Nb2MoS2Se4 (space group P3m1), +2.4% uniaxial strain along [11-20] / rev-vdW-DF2 / cell parameter a: 3.349 Å / unit-cell parameter c: 19.53 Å / crystal density: 5.704 g/cc / mean nearest-neighbour (NN) spacing: 2.536 Å / shortest bond length from S to its first coordination sphere: 2.444 Å / longest S–neighbour distance in the first coordination sphere: 2.473 Å
Ir3Co (space group I4/mmm) / GGA-PBEsol / magnetic moment per atom: 0.30 Bohr magnetons per atom
Sr2AlNbO6 (strontium aluminum niobium oxide) (space group Fm-3m), ε_[111] = +1.2%, uniaxial / GLLB-SC (remark: doubtful: the result may have an error that comes from the set-up or the analysis) / CBM effective mass: 1.18 m_e
rock-salt CdTe (space group Fm-3m), +1.5% biaxial strain in the (111) plane / PET-MAD-S 1.6 (machine-learned potential) / strain energy: 3.464 meV atom⁻¹ / mean in-plane stress (negative in compression): 1.280 GPa
TlTe (space group I4/mcm) / r²SCAN (remark: without LO-TO splitting) / highest optical phonon frequency at Γ: 149 cm⁻¹
NaLaTi2O6 (sodium lanthanum titanium oxide) (space group P4/mmm) / GGA-PBEsol / computed Eg^dir: 2.187 eV
Cd4MnSe4Te (space group I-4) / r2SCAN+rVV10 / hole effective mass (harmonic mean over directions): 0.219 m_e / largest atomic spin magnetic moment: 4.432 μ_B
In3NAs2 (space group P3m1), P = 2 GPa / GGA-PBEsol / average volume per atom: 22.9 A^3/atom
Au8InSn2 (space group C2/m) / GGA-PBEsol / computed Eg: 0.00 eV
Rb2K2ZnP2 (rubidium potassium zinc phosphide) (space group R-3m) / PET-OMat-S (machine-learned potential) / elastic tensor component C44: 4.67 GPa / Poisson's ratio from the Hill-averaged bulk and shear moduli: 0.290 / longitudinal sound velocity vl (polycrystalline): 3.213 km s⁻¹ / shear sound speed (polycrystalline): 1.748 km s⁻¹ / Debye characteristic temperature from elastic data: 173.9 K
Au4B4TeSSe6 (space group P1) / BEEF-vdW / formation energy per atom: 0.05 eV per atom
GaB2As2Sb (space group Imm2) / HSE / mean density of states in a window of roughly ±0.2 eV centred on EF: 0.029 states/eV per atom
ZrNbNi2Si4 (zirconium niobium nickel silicide) (space group P4mm) / r²SCAN / computed Eg: 0.00 eV
Mn2SeTe (space group P3m1) / r²SCAN (remark: not the ground state) / elastic tensor component C44: 11.77 GPa / largest atomic spin magnetic moment: 4.599 μ_B / Poisson's ratio from the Hill-averaged bulk and shear moduli: 0.371 / longitudinal sound velocity vl (polycrystalline): 3.806 km s⁻¹ / shear sound speed (polycrystalline): 1.721 km s⁻¹ / Debye characteristic temperature from elastic data: 187.9 K
CBr4N2S3 (space group Pna2_1), P = 1 GPa / HSE06+D3(BJ) / CBM effective mass: 4.32 m_e
CuHg2TlSe4 (copper mercury thallium selenide) (space group Cm) / vdW-DF3-opt2 (remark: doubtful: it includes the strain energy of another functional's geometry) / formation energy per atom: -0.13 eV per atom
Al3Sc2BN6 (space group R3), +3% (0001) biaxial strain / SOGGA / computed Eg: 2.46 eV
intermetallic Mo4Rh8Co3Ni (space group Cm) / HSE (remark: doubtful) / average volume per atom: 13.4 A^3/atom
LiCa2AgCl6 (lithium calcium silver chloride) (space group R3), P = 2 GPa / DFT-LDA / median photon energy hν for optical transitions: 8.678 eV
Ni3Si4 (nickel silicide) (space group C2/m) / SevenNet-l3i5 (machine-learned potential) / average volume per atom: 12.6 A^3/atom
GaSb (space group Fm-3m) / HSE (remark: doubtful: it includes the strain energy of another functional's geometry) / formation energy per atom: 0.06 eV per atom; vs experimental value: GaSb (F-43m): formation enthalpy = -41.9 kJ/mol
SnZnSi2O6 (space group R-3) / r2SCAN+rVV10 / average volume per atom: 12.4 A^3/atom
Cr2B (space group Fddd), +3.6% biaxial strain in the (001) plane / HSE / computed Eg: 0.00 eV; vs experimental value: unstrained Cr2B (Fddd): band gap = 0 eV (a metal, no gap)
Si3Ge5 (space group R3m), -1.5% (0001) biaxial strain / HSE / computed Eg: 0.93 eV
SrAs (strontium arsenide) (space group C2/m) / r²SCAN / crystal density: 4.006 g/cc / mean nearest-neighbour (NN) spacing: 2.855 Å / cell parameter a: 15.65 Å / b-axis length: 4.590 Å / unit-cell parameter c: 7.637 Å / lattice angle β of the conventional cell: 100.8 degrees
Fe2YLaCGe2 (space group Cm), ε_[100] = -0.5%, uniaxial / r²SCAN / mean density of states in a window of roughly ±0.2 eV centred on EF: 0.498 states/eV per atom / strain energy: 0.307 meV atom⁻¹ / uniaxial stress σ (positive in tension): -1.074 GPa
AuBiAs (space group P213) / HSE / formation energy per atom: 0.03 eV per atom
FeIr3 (space group P63/mmc), on the lattice of WIr3 / r²SCAN / magnetic moment per atom: 0.86 Bohr magnetons per atom
HfFe2B2 (hafnium iron boride) (space group I4/mmm), +0.75% (001) biaxial strain / GGA-PBEsol / average volume per atom: 10.2 A^3/atom
RnF3 (space group P2_1/c) / HSE06+D3 / average volume per atom: 20.4 A^3/atom
intermetallic Co4Ni3 (space group I4/mmm) / GGA-PBEsol / average volume per atom: 10.4 A^3/atom
KIrS2 (potassium iridium sulfide) (space group P-3m1) / HSE / elastic tensor component C33: 115.7 GPa / elastic tensor component C44: 31.72 GPa / Poisson's ratio from the Hill-averaged bulk and shear moduli: 0.264 / longitudinal sound velocity vl (polycrystalline): 4.770 km s⁻¹ / shear sound speed (polycrystalline): 2.700 km s⁻¹ / Debye characteristic temperature from elastic data: 328.1 K